Computed values

With PET-OMat-S (machine-learned potential), we obtain for AgZrRuRh intermetallic [F-43m, #216] an atomic volume of 16.6 Å³/atom.

With PET-OMAD-S (machine-learned potential), we obtain for In4AlSb5 [Imm2] an atomic volume of 33.4 Å³/atom.

With BEEF-vdW, we obtain for ordered Ta0.75Nb0.25As [C2, #5] an atomic volume of 17.7 Å³/atom.

Calculations on wurtzite BAs [P63mc] (+1% biaxial strain in the (10-10) plane) with PBEsol+D3 yield an atomic volume of 13.7 Å³/atom. Experiment gives unstrained BAs (F-43m) a volume of 13.63 Å³/atom (diffraction).

Calculations on CaZnAl intermetallic [C2/m, #12] with r2SCAN yield an atomic volume of 21.5 Å³/atom.

With r2SCAN, we obtain for PbHgSe2 (lead mercury selenide) [P3m1, #156] an atomic volume of 34.0 Å³/atom.

With HSE06, we obtain for LuZr3Al8 [P3m1] an atomic volume of 18.0 Å³/atom.

Calculations on TaP (tantalum phosphide) [I4_1md, #109] with PET-MAD-S 1.6 (machine-learned potential) yield an atomic volume of 15.7 Å³/atom.